Calculations on Ta6WPt (I4/mmm, no. 139) with r²SCAN (remark: without LO-TO splitting) yield a highest Γ-point phonon frequency of 193 cm-1.
With PET-MAD-S 1.6 (machine-learned potential), we obtain for TaPt5 (Cmmm, no. 65) (at 8 GPa) (remark: without LO-TO splitting) a highest Γ-point phonon frequency of 188 cm-1.
Calculations on Mg2Hg2ZnS5 (I-4m2, no. 119) with PBEsol (remark: without LO-TO splitting) yield a highest Γ-point phonon frequency of 370 cm-1.
With PET-MAD-S 1.6 (machine-learned potential), we obtain for CsRbH2I4 (I422, no. 97) (remark: without LO-TO splitting) a highest Γ-point phonon frequency of 857 cm-1.
With HSE06, we obtain for ZrIrPtZn (I-4m2) (remark: without LO-TO splitting) a highest Γ-point phonon frequency of 232 cm-1.
Calculations on ordered Mg0.25Zn0.75F2 (Immm, no. 71) with SevenNet-l3i5+D3(BJ) (machine-learned potential) (remark: without LO-TO splitting) yield a highest Γ-point phonon frequency of 500 cm-1.
Calculations on MgGeP2 (I-42d) (+0.75% shear strain between [100] and [001]) with PBEsol (remark: without LO-TO splitting) yield a highest Γ-point phonon frequency of 381 cm-1.
Calculations on ordered K0.8Li0.2I (R-3m, no. 166) with PBEsol (remark: without LO-TO splitting) yield a highest Γ-point phonon frequency of 222 cm-1.
Calculations on NiCuAl2 (R3m, no. 160) with HSE06 (remark: without LO-TO splitting) yield a highest Γ-point phonon frequency of 333 cm-1.
Calculations on RbCl2F (P4/mmm) (+1% uniaxial strain along [100], other dimensions held) with r²SCAN (remark: without LO-TO splitting) yield a highest Γ-point phonon frequency of 445 cm-1.
With PBEsol, we obtain for MoCr5 (C2/m, no. 12) (remark: without LO-TO splitting) a highest Γ-point phonon frequency of 345 cm-1.
With LDA, we obtain for HP1-silicon disulfide (P21/c, no. 14) (at 8 GPa) (remark: without LO-TO splitting) a highest Γ-point phonon frequency of 606 cm-1. Experiment gives SiS2 (bulk chain structure of edge-sharing tetrahedra, Ibam) at ambient pressure a highest zone-centre phonon of 630 cm⁻¹ (Raman).
With r²SCAN, we obtain for ordered AlSe0.5S0.5 (P2/m, no. 10) (remark: without LO-TO splitting) a highest Γ-point phonon frequency of 479 cm-1.
Calculations on GeSn2S6 (R-3) with r²SCAN+D3(BJ) (remark: without LO-TO splitting) yield a highest Γ-point phonon frequency of 363 cm-1.
Calculations on LaCuAu2 (I4/mmm, no. 139) with PET-OMat-S (machine-learned potential) (remark: without LO-TO splitting) yield a highest Γ-point phonon frequency of 128 cm-1.
With PET-MAD-S 1.6 (machine-learned potential), we obtain for KLaSrF6 (P3, no. 143) (remark: doubtful; without LO-TO splitting) a highest Γ-point phonon frequency of 396 cm-1.
Calculations on Ba2Bi2O2S3 (C2/m, no. 12) with PBEsol (remark: without LO-TO splitting) yield a highest Γ-point phonon frequency of 542 cm-1.
Calculations on Na2BaO2 (P-3m1, no. 164) with vdW-DF-cx (remark: without LO-TO splitting) yield a highest Γ-point phonon frequency of 378 cm-1.
Calculations on Sn2SiC (P3m1, no. 156) (-1% uniaxial strain along [0001]) with PET-OMat-S (machine-learned potential) (remark: without LO-TO splitting) yield a highest Γ-point phonon frequency of 507 cm-1.
Calculations on CuTiSn (P63mc) with HSE06 (remark: without LO-TO splitting) yield a highest Γ-point phonon frequency of 236 cm-1.
Calculations on Nb2V2CN3 (P3m1, no. 156) with PET-MAD-S 1.6 (machine-learned potential) (remark: without LO-TO splitting) yield a highest Γ-point phonon frequency of 675 cm-1.
With PBEsol, we obtain for Ti2AuC (R3m, no. 160) (remark: without LO-TO splitting) a highest Γ-point phonon frequency of 652 cm-1.
With PBEsol, we obtain for KYSTe (R3m, no. 160) (remark: without LO-TO splitting) a highest Γ-point phonon frequency of 237 cm-1.
With r²SCAN, we obtain for Zr4Mo4Al3Ga (Amm2, no. 38) (remark: without LO-TO splitting) a highest Γ-point phonon frequency of 365 cm-1.